Computed values

r²SCAN+rVV10 gives TeO3 (Pm-3m) an average volume per atom of 13.3 Å3/atom. Experimentally, TeO3 (R-3c) has a volume of 11.27 Å³/atom (diffraction).